Computed values

formula; space group; system; theory; calculated min. direct gap [eV]; expt.
antifluorite Li2Se; -; +1% biaxial strain in the (001) plane; GW (G0W0 from PBEsol); 4.928; -
KTaO3; Pm-3m; -1.5% uniaxial strain along [001]; GLLB-SC; 4.988; unstrained KTaO3 (Pm-3m): smallest direct gap 4.35 eV (single crystal, spectroscopic ellipsometry)